{"formula": "ZnCdTaN₃", "sg": "Cm, #8", "xc": "DFT (PBEsol)", "mean atomic volume [Å3/atom]": 14}
{"formula": "HfSi₃C₂Ge₂", "sg": "P4̄m2, #115", "xc": "DFT (r2SCAN)", "mean atomic volume [Å3/atom]": 15}
{"formula": "NbV₂Si", "sg": "Ama2, #40", "xc": "DFT (PBEsol)", "mean atomic volume [Å3/atom]": 14}
{"formula": "orthorhombic KAlO₂", "xc": "DFT (PBEsol)", "mean atomic volume [Å3/atom]": 14, "experiment": "volume = 14.35 Å³/atom (300 K, diffraction)"}
{"formula": "CsRb3P2Br10", "sg": "Pmm2", "xc": "DFT (r2SCAN)", "mean atomic volume [Å3/atom]": 37}
{"formula": "HfTa₂AlC₄", "sg": "P1, #1", "case": "P1 order with 50% unlike pairs", "xc": "PET-MAD-S 1.6 (machine-learned potential)", "mean atomic volume [Å3/atom]": 11}
{"formula": "Pt", "sg": "R3̄m, #166", "case": "+1% biaxial strain in the (0001) plane", "xc": "DFT (r2SCAN)", "mean atomic volume [Å3/atom]": 15, "experiment": "unstrained Pt (Fm-3m): volume = 15.09 Å³/atom (diffraction)"}
{"formula": "CoCu2Ti4", "sg": "R-3m", "xc": "DFT (PBEsol)", "mean atomic volume [Å3/atom]": 14}
{"formula": "Fe₃AlSiGe", "sg": "P4/nmm, #129", "xc": "PET-OMat-S (machine-learned potential)", "mean atomic volume [Å3/atom]": 11}
{"formula": "Ni₂Au₃CuSn₆", "sg": "P3̄1c, #163", "case": "at 12 GPa", "xc": "PET-MAD-S 1.6 (machine-learned potential)", "mean atomic volume [Å3/atom]": 18}
{"formula": "La2Li3AlGa4", "sg": "P-4m2", "xc": "DFT (PBEsol)", "mean atomic volume [Å3/atom]": 20}
{"formula": "BaMg2Si2O7", "sg": "C2/c", "case": "+3% biaxial strain in the (001) plane", "xc": "DFT (r2SCAN)", "mean atomic volume [Å3/atom]": 14, "experiment": "unstrained BaMg2Si2O7 (C2/c): volume = 13.19 Å³/atom (diffraction)"}
{"formula": "Mg₄CuGa", "sg": "I422, #97", "xc": "PET-OMAD-S (machine-learned potential)", "mean atomic volume [Å3/atom]": 19}
{"formula": "Sb₂AsBi", "sg": "I4̄2d, #122", "xc": "SevenNet-0 (machine-learned potential)", "mean atomic volume [Å3/atom]": 28}
{"formula": "Y₃Al", "sg": "Pm3̄m, #221", "xc": "PET-OMat-S (machine-learned potential)", "mean atomic volume [Å3/atom]": 27}
{"formula": "TlCrF₆", "sg": "R3̄, #148", "case": "+0.75% biaxial strain in the (0001) plane", "xc": "DFT (PBEsol)", "mean atomic volume [Å3/atom]": 14}
{"formula": "wurtzite-derived Mg₂SbN₃", "xc": "PET-OMat-S+D3(BJ) (machine-learned potential)", "mean atomic volume [Å3/atom]": 14}
{"formula": "Sc₂Ti₂PSb", "sg": "I4mm, #107", "xc": "SevenNet-l3i5 (machine-learned potential)", "mean atomic volume [Å3/atom]": 19}
{"formula": "Ag₂CaSiS₄", "sg": "Pmn2₁, #31", "xc": "DFT-LDA", "mean atomic volume [Å3/atom]": 22}
{"formula": "Nb", "sg": "Fd-3m", "xc": "HSEsol", "mean atomic volume [Å3/atom]": 18, "experiment": "Nb (Im-3m): volume = 18.07 Å³/atom (diffraction)"}
{"formula": "Cu₂SrSe₂", "sg": "P3̄m1, #164", "xc": "DFT (PBEsol)", "mean atomic volume [Å3/atom]": 20}
{"formula": "Ti₆AgIn", "sg": "Pm3̄, #200", "case": "at 1.5 GPa", "xc": "DFT (r2SCAN)", "mean atomic volume [Å3/atom]": 17}
{"formula": "Ta₅Mn₄Ir", "sg": "P4/mmm, #123", "xc": "hybrid DFT (HSE06)", "mean atomic volume [Å3/atom]": 15}
{"formula": "La₂BiAs", "sg": "P4/mmm, #123", "xc": "PBEsol+D3", "mean atomic volume [Å3/atom]": 31}
{"formula": "ZrMoWN₃", "sg": "Imm2, #44", "xc": "DFT (PBEsol)", "mean atomic volume [Å3/atom]": 11}
{"formula": "Fe₅Ge", "sg": "P3̄m1, #164", "case": "spins ferromagnetic", "xc": "DFT (r2SCAN)", "remark": "doubtful", "mean atomic volume [Å3/atom]": 12}
{"formula": "Al₃Te₂Se₂", "sg": "C2/m, #12", "xc": "PET-MAD-S 1.6 (machine-learned potential)", "mean atomic volume [Å3/atom]": 24}
{"formula": "Ba₂HfSTe₂Se", "sg": "Immm, #71", "xc": "PET-MAD-S 1.6 (machine-learned potential)", "mean atomic volume [Å3/atom]": 33}
{"formula": "Na₂CdMnCl₆", "sg": "R3, #146", "xc": "DFT-LDA", "mean atomic volume [Å3/atom]": 22}
{"formula": "HfPd6Sn", "sg": "P4/mmm", "xc": "mBEEF", "mean atomic volume [Å3/atom]": 16}
{"formula": "Y3ScGa4O12", "sg": "Pm", "xc": "MACE-MPA-0 (machine-learned potential)", "mean atomic volume [Å3/atom]": 11}
{"formula": "BaAlGe", "sg": "P6̄m2, #187", "xc": "DFT (r2SCAN)", "mean atomic volume [Å3/atom]": 28}